Calculated properties

M'-YTaO4 in P2/c, started as Pc by MACE-MPA-0 (machine-learned potential) → volume 12.7 Å³ per atom [expt.: volume = 12.22 Å³/atom (diffraction)]
Al<sub>5</sub>P<sub>2</sub>As<sub>3</sub> in Cm by PET-OMat-S (machine-learned potential) → volume 22.4 Å³ per atom
P<sub>2</sub>TeO<sub>8</sub> in Pnnm by PET-OMAD-S (machine-learned potential) → volume 12.8 Å³ per atom
Sn2GeSiO8 in I-4 by MACE-MPA-0 (machine-learned potential) → volume 10.4 Å³ per atom
RbAgCuBr<sub>4</sub> in P4/nmm by MACE-MPA-0 (machine-learned potential) → volume 36.0 Å³ per atom
Sn2SeTe in R-3m by MACE-MPA-0 (machine-learned potential) → volume 30.1 Å³ per atom
InGaSe<sub>2</sub> in P-6m2 by PBEsol+D3(BJ)-ATM → volume 25.4 Å³ per atom
w-BN in P6<sub>3</sub>mc, +1% [0001] uniaxial strain by non-SCC DFTB (tight binding) → volume 6.4 Å³ per atom [expt.: unstrained BN (F-43m): volume = 5.91 Å³/atom (diffraction)]
GeSiCSn in P3m1, at 3 GPa by rev-vdW-DF2 → volume 17.7 Å³ per atom
Nb<sub>3</sub>Ru<sub>2</sub>Al<sub>7</sub> in Fmmm by DFT (r2SCAN) → volume 15.4 Å³ per atom
InBi in Fm-3m by PW91 → volume 31.7 Å³ per atom [expt.: InBi (P4/nmm): volume = 29.88 Å³/atom (diffraction)]
NaCrSe<sub>2</sub> in R-3m, +1.5% [1-100] uniaxial strain by PBEsol+U → volume 20.9 Å³ per atom [expt.: unstrained NaCrSe2 (R-3m): volume = 20.34 Å³/atom (4 K, diffraction)]
PbTiCSn in P3m1 by rev-vdW-DF2 → volume 21.4 Å³ per atom
MnFeNi in Cm by PET-OMat-S (machine-learned potential) → volume 10.7 Å³ per atom
phenacite-type Ge<sub>3</sub>N<sub>4</sub> by r2SCAN+D3(BJ) → volume 12.2 Å³ per atom
BC8 Si, +1.5% (001) biaxial strain by SCC-DFTB (tight binding) → volume 18.9 Å³ per atom [expt.: unstrained Si (Ia-3): volume = 18.26 Å³/atom (diffraction)]